formula	symmetry	system	functional	remark	result	expt.
MgZnCdSe3	P1	-	r2SCAN meta-GGA	-	formation energy from the elements -1.02 eV atom⁻¹	-
Ta3VMo2	P4/mmm	-	optB88-vdW	-	formation energy from the elements -0.12 eV atom⁻¹	-
Mg6PtAg	I4/mmm	-	GGA-PBEsol	-	average volume per atom 19.1 A^3/atom	-
Ti2Nb2N3	C2/m	-	r2SCAN meta-GGA	-	mass per unit volume 6.811 g/cm³; mean NN distance 2.107 angstrom; lattice parameter along the a axis 10.08 angstrom; lattice parameter b 3.012 angstrom; unit cell dimension c 5.267 angstrom; β (conventional cell) 99.30 degrees	-
zinc-blende cobalt mononitride	-	-3% uniaxial strain along [110]	r2SCAN meta-GGA	-	wavenumber of the lowest-lying optical phonon at the Brillouin zone centre (negative if imaginary) 633.0 cm-1	-
Li2ZrF6	P-31m	-	vdW-DF3-opt2	-	average volume per atom 11.1 A^3/atom	volume = 11.09 Å³/atom (diffraction)
CaMnF6	R-3	+1% biaxial strain in the (0001) plane	HISS	without LO-TO splitting	highest optical phonon frequency at Γ 677 cm-1	-
V2Al	Cmcm	+2% biaxial strain in the (010) plane	r2SCAN meta-GGA	-	average volume per atom 14.0 A^3/atom	-
NiCd2Zn3O6	R3	-	DFT-LDA	-	magnetic moment per atom 0.17 μB per atom	-
Mg3Rh2PtIn3	P-62m	-	mBEEF	-	average volume per atom 17.4 A^3/atom	-
K2CaH3F	Immm	-0.5% biaxial strain in the (001) plane	HSE06 hybrid DFT	without LO-TO splitting	highest optical phonon frequency at Γ 1275 cm-1	-
ZrTiHf2O8	C222	-	GAM	-	formation energy from the elements -2.94 eV atom⁻¹	-
Re3Ga	Fm-3m	-	DFT-LDA	-	bulk modulus B0 331 GPa	-
Ba10SbP7	C2	-	PET-OMAD-S (machine-learned potential)	-	bulk modulus B0 33 GPa	-
Cs2KInCl6	R-3	-	BLYP	-	formation energy from the elements -1.75 eV atom⁻¹	-
CdSn2I6	C2/m	+1% uniaxial strain along [100], other dimensions held	HSE06 hybrid DFT	-	calculated energy band gap 2.24 eV	-